monoclinic Sn3ZrS6Te2 [Cm, #8], +2.4% biaxial strain in the (001) plane by PET-OMAD-S (machine-learned potential) => total energy per atom referenced to zero strain 5.102 meV/atom, average in-plane stress (tensile positive) 1.275 GPa
rhombohedral FeNi [R-3m, #166], +1.6% biaxial strain in the (0001) plane by DFT-PBE => average volume per atom 11.6 Å3/atom [experiment: unstrained FeNi (P4/mmm): volume 11.49 Å³/atom (diffraction)]
rock-salt barium sulphide by DFT-r2SCAN => ν_VRH 0.252, longitudinal sound velocity vl (polycrystalline) 4.354 km s⁻¹, S-wave velocity of the polycrystalline material 2.507 km s⁻¹, θD from elastic constants 256.9 K
trigonal ordered Sn0.5Si0.5C [P3m1, #156] by GLLB-SC => harmonic average of the effective mass of holes over crystal directions 0.512 m_0
Sr2ZrPbO6 [P4/mmm] by DFT-PBE => electron band mass 0.21 m_0
RbCaBr2I [Pmma], +2.4% uniaxial strain along [001] by DFT-PBE => average volume per atom 41.4 Å3/atom
olivine lithium ferrophosphate, +1.5% uniaxial strain along [100] by DFT-PBEsol (remark: not the ground state) => largest P–ligand distance in the first coordination shell 1.570 Å, mean strain normal to the load axis -0.395 %
cubic potassium hexachlorotantalate(IV) (K2TaCl6) [Fm-3m, #225] by DFT-r2SCAN => density of states N(E) averaged over approximately EF ± 0.2 eV 0.838 states/eV per atom
CoMnO3 [R-3] by LDA (VWN) (remark: not the ground state) => magnetic moment per atom 1.07 μ_B/atom [experiment: saturation moment per atom 0.144 μB (ilmenite, extrapolated to 0 K and infinite field)]
fluorite-type cobalt disilicide, at 3 GPa by DFT-PBEsol => average volume per atom 12.3 Å3/atom [experiment: CoSi2 (Fm-3m) at ambient pressure: volume 12.87 Å³/atom (diffraction)]
monoclinic CuCo4 [Cm, #8], -2% uniaxial strain along [100] by DFT-PBEsol => largest Cu–ligand distance in the first coordination shell 2.492 Å, mean strain normal to the load axis 0.641 %
rhombohedral GeGaSbTe4 [R3m, #160] by DFT-r2SCAN (remark: doubtful) => density of states N(E) averaged over approximately EF ± 0.2 eV 0.588 states/eV per atom
TaVO5 [Cm], +1.5% uniaxial strain along [100] by DFT-PBE => theoretical bandgap energy 1.59 eV
trigonal MoTiTa2C2 [P3m1, #156] by PET-OMAD-S (machine-learned potential) => G_Hill 87.40 GPa, Hill Young's modulus EH 231.1 GPa, C11 412.8 GPa, C12 108.1 GPa, C13 131.2 GPa, C33 379.7 GPa
orthorhombic B3PAs2 [Imm2, #44], +1.6% biaxial strain in the (100) plane by GFN1-xTB (tight binding) => average volume per atom 13.0 Å3/atom
TiSi2O6 [C2] by SevenNet-0 (machine-learned potential) => average volume per atom 15.9 Å3/atom